Compound & Symmetry & Case & Method & Result & measured \\
\hline
SrMg$_2$Bi$_2$ intermetallic & I4/mmm, #139 & -1% isotropic strain within the (001) plane & SevenNet-l3i5+D3(BJ) (machine-learned potential) & volume 30.1 Å3/atom & - \\
calcium indium oxide & Fd$\bar{3}$m, #227 & - & TASK & calculated minimum direct energy gap 3.896 eV & CaIn2O4 (orthorhombic, Pnma): band gap = 3.88 eV (powder, diffuse reflectance) \\
K$_2$Na$_2$OSe & P4mm, #99 & +1.6% biaxial strain in (100), no Poisson relaxation & r2SCAN & nearest-neighbor distance averaged over all atoms 2.732 Å; min. Na–1NN distance 2.496 Å; longest Na–X distance (X = first-shell neighbor) 2.530 Å & - \\
Ba2MnO2Cl2 & I4/mmm & on the lattice of Sr2MnO2Cl2 & r2SCAN & magnetic moment per atom 0.71 μB/atom & - \\
GaAl4Sb5 & R3m & - & GAM & enthalpy of formation 0.27 eV atom⁻¹ & - \\
AlB3SbAs3 & Cm & - & r2SCAN & density 4.912 g/cm3; nearest-neighbor distance averaged over all atoms 2.160 Å; lattice parameter a 12.06 Å; cell parameter along the b axis 3.625 Å; c-axis length 6.362 Å; β angle of the conventional unit cell 99.40 ° & - \\
Ge$_2$PtS$_6$ & C2/m, #12 & - & rVV10 & volume 20.2 Å3/atom & - \\
CoGe$_4$ (cobalt germanide) & Ccce, #68 & - & HSE06 & near-Fermi-level density of states (DOS, window half-width ≈ 0.4 eV) 0.231 states/eV per atom; Voigt–Reuss–Hill shear modulus 76.10 GPa; Young's modulus (Voigt–Reuss–Hill average) 174.5 GPa; highest phonon frequency at q = 0 for the cell used in the calculation 274.0 cm^-1; ν$_H$ 0.146; polycrystalline P-wave velocity 5.014 km s⁻¹ & - \\